compound; symmetry; case; functional; remark; cell volume per atom [Å3/atom]; experiment
Zn3Mn; Pm-3m; -; DFT-r2SCAN; "not the ground state; doubtful"; 13.9; volume 14.38 Å³/atom (diffraction)
rock-salt indium nitride; -; -; DFT-r2SCAN; -; 12.6; InN (P63mc): volume 15.39 Å³/atom (diffraction)
Pb2HfSnO6; I4/m; -; MACE-MPA-0 (machine-learned potential); -; 14.1; -
FeMo2; P-3m1; P-3m1 order with 67% unlike pairs; vdW-DF-cx; -; 14.0; -